Calculated properties

IrCoCuAl [F-43m]
functional: PBEsol
lowest optical phonon frequency at Γ (imaginary shown as negative): 166.3 cm-1

Li2ClI [Amm2]
functional: rev-vdW-DF2
calculated bandgap energy: 3.4 eV

Li3In2 [R-3m]
functional: PBE
V/N: 19 Å³/atom
expt.: volume 19.18 Å³/atom (diffraction)

ScP2S4I [P4/mmm]
functional: PET-MAD-S 1.6 (machine-learned potential)
remark: without LO-TO splitting
highest phonon wavenumber at q = 0 (without LO–TO splitting): 347 cm-1

WTiS2Se2 [P3m1]
functional: GFN1-xTB (tight binding)
remark: doubtful: it relaxed to a cell whose proportions differ from the given one's by over 8%
DOS near EF (about ±0.2 eV): 0.294 states/eV per atom

Ba2PbGeF12 [C2/m]
functional: PW91
V/N: 16 Å³/atom

Ce3TiO8 [C2/m]
functional: r²SCAN
E_f: -3.5 eV/atom

InGaScAs3 [I4mm]
functional: MACE-MPA-0 (machine-learned potential)
V/N: 23 Å³/atom

DyMnSi [Pnma]
functional: PBE
V/N: 18 Å³/atom

H4PF [P63mc]
functional: PBE
static dielectric constant: 40

LaYSc2O6 [I-42m]
functional: PBE
remark: doubtful: it includes the strain energy of another functional's geometry
E_f: -3.4 eV/atom

Sr2ZrSnO6 [P4/mbm]
functional: MACE-MPA-0 (machine-learned potential)
largest normal-mode wavenumber at the simulation cell's Brillouin-zone center: 756.0 cm-1
energy relative to the I4/m ordering: 13.97 meV/atom

Hf2Ti2CrN5 [I4mm]
functional: PBEsol
crystallographic density Dx: 9.419 g/cm^3
mean NN distance: 2.092 Å
lattice parameter a: 3.066 Å
c lattice constant: 21.57 Å
⟨d⟩ from the Cr site to its 6 NNs: 2.143 Å

WSSe [Cm], uniaxially strained by +3% along [010]
functional: vdW-DF-cx
conduction-band effective mass: 0.51 m₀

Ba2HgB2O6 [R-3m]
functional: MACE-MPA-0 (machine-learned potential)
V/N: 15 Å³/atom

Ba2HfRuO6 [P4/mmm], biaxial ε∥ = -0.8%, (001) plane
functional: r²SCAN
remark: not the ground state
out-of-plane strain normal to (001): 0.642 %